Calculated properties

compound  symmetry  case  theory  result  experiment
KPtO<sub>6</sub>I  P312  point defect F<sub>O</sub>, 1 in every 18 substituted  r2SCAN  calculated energy of the lowest unoccupied state relative to the highest occupied state 0.743 eV  -
In<sub>3</sub>GaAs<sub>4</sub>  P-4m2  point defect Sn<sub>In</sub> (site 3 of 3), 1 in every 12 substituted  HSE06  calculated energy of the lowest unoccupied state relative to the highest occupied state 0.000 eV; calculated maximum gap around the Fermi energy 0.203 eV  undoped In0.75Ga0.25As (alloy, F-43m): band gap = 0.57 eV (12 K, band-to-band photoluminescence peak)
BaSr3S4  P4/mmm  neutral Sr vacancy (site 1 of 2), 32-atom cell  RS-DDH  calculated energy of the lowest unoccupied state relative to the highest occupied state 0.000 eV; total magnetic moment per cell 2 μB; largest atomic spin magnetic moment 0.292 μB  -
Hg<sub>4</sub>STe<sub>3</sub>  R3m  point defect Cd<sub>Hg</sub> (site 4 of 4), 1 in every 16 substituted  HSE06  calculated energy of the lowest unoccupied state relative to the highest occupied state 0.000 eV  -